crystal; symmetry; functional; result; measured
cubic Ir2Nd; No. 227; optB86b-vdW; energy of formation -0.72 eV/atom; formation enthalpy = -0.701 eV per atom (give or take 0.016, by direct synthesis calorimetry)
monoclinic BiVO8Se2; No. 14; optB86b-vdW; "lattice constant a 6.798 Å; lattice constant b 7.164 Å; lattice constant c 27.148 Å; cell angle β 90.41 degrees"; -
monoclinic SeCl4; No. 15; r2SCAN; energy of formation -0.44 eV/atom; formation enthalpy = -46.1 kcal/mol (298 K)
rock-salt EuTe; -; rVV10; net moment 3.50 μB/atom; -